Task: estimate the r²SCAN result for HfLaO3F [Pc, #7].
Answer: atomic volume 14 Å^3/atom

Task: estimate the r²SCAN result for Mo3TiHf2C6 [P6_3/mcm, #193].
Answer: atomic volume 11 Å^3/atom

Q: What does r²SCAN give for AlPd4BaSi2 [P4/mmm, #123]?
A: The atomic volume is 19 Å^3/atom.

Task: estimate the r²SCAN result for Ca4SiS2 [Cmcm, #63].
Answer: atomic volume 26 Å^3/atom

Task: estimate the r2SCAN+rVV10 result for LiBiO4H2 [P2_1/c, #14].
Answer: atomic volume 10 Å^3/atom

Q: What does r2SCAN+U give for Fe2HgO4 [Fd-3m, #227]?
A: The atomic volume is 12 Å^3/atom.

Q: What does r2SCAN+rVV10 give for AgNdCl4 [I4_1/a, #88]?
A: The atomic volume is 25 Å^3/atom.

Task: estimate the GGA-PBEsol result for AlCuMgLi [F-43m, #216].
Answer: atomic volume 15 Å^3/atom

Q: What does HSE06+D3 give for Al2MgSe2S2 [R-3m, #166]?
A: The atomic volume is 21 Å^3/atom.

Task: estimate the r2SCAN+rVV10 result for In4S3Cl3 [P-31m, #162].
Answer: atomic volume 27 Å^3/atom

Task: estimate the r²SCAN result for Th2Ge2SiTe [Ama2, #40].
Answer: atomic volume 25 Å^3/atom

Task: estimate the r²SCAN result for Co15Zn8BiS32 [R-3m, #166].
Answer: atomic volume 16 Å^3/atom

Task: estimate the r²SCAN result for SnMg2Se4 [P2/m, #10].
Answer: atomic volume 24 Å^3/atom

Q: What does r²SCAN give for Zr9N10 [R3m, #160]?
A: The atomic volume is 13 Å^3/atom.

Q: What does r²SCAN give for CrAl2Bi8Si9O36 [P1, #1]?
A: The atomic volume is 14 Å^3/atom.

Task: estimate the r2SCAN+U result for FeMg3Si4O12 [Pm, #6].
Answer: atomic volume 8 Å^3/atom

Task: estimate the GGA-PBEsol result for TaLa3N4 [C2/m, #12].
Answer: atomic volume 15 Å^3/atom

Task: estimate the r²SCAN result for CaN8 [Im-3m, #229].
Answer: atomic volume 19 Å^3/atom

Task: estimate the vdW-DF-cx result for SbSeO3F3 [P-1, #2].
Answer: atomic volume 16 Å^3/atom

Q: What does r²SCAN give for Sn4ZnPt5Pd4Sc5 [Imm2, #44]?
A: The atomic volume is 18 Å^3/atom.

Q: What does r2SCAN+rVV10 give for Ga2MoTa3C3 [R3m, #160]?
A: The atomic volume is 13 Å^3/atom.

In experiments on Mg2GeO4 (Fd-3m), the volume is 10.01 Å³/atom (diffraction).
Q: What does r2SCANh give for Mg2GeO4 [P4_122, #91]?
A: The atomic volume is 10 Å^3/atom.

Task: estimate the r2SCAN+rVV10 result for BiGeTe3 [P-31m, #162].
Answer: atomic volume 34 Å^3/atom

As measured, Ba2In2O5 (Ima2) has a volume of 16.97 Å³/atom (diffraction).
Task: estimate the r2SCAN+U result for Ba2In2O5 [Pnma].
Answer: atomic volume 17 Å^3/atom

Task: estimate the r²SCAN result for GdSiBO5 [P2_1/c, #14].
Answer: atomic volume 11 Å^3/atom

Task: estimate the r²SCAN result for Al2RuLi [Fm-3m, #225].
Answer: atomic volume 13 Å^3/atom

Q: What does r²SCAN give for AuCu4Th [F-43m, #216]?
A: The atomic volume is 16 Å^3/atom.

Task: estimate the r2SCANh result for Ga2Ge2O7 [P21/c].
Answer: atomic volume 12 Å^3/atom

Task: estimate the r²SCAN result for Ni3Sr6O11 [Immm, #71].
Answer: atomic volume 13 Å^3/atom

Q: What does r²SCAN give for CrZn3N4 [Pmn2_1, #31]?
A: The atomic volume is 11 Å^3/atom.

Q: What does r²SCAN give for Ta2Hf4Sc2C7O [R-3m, #166] (spin-unpolarized)?
A: The atomic volume is 12 Å^3/atom.

Q: What does r2SCAN+rVV10 give for CaIn2SnN4 [Pmn21]?
A: The atomic volume is 16 Å^3/atom.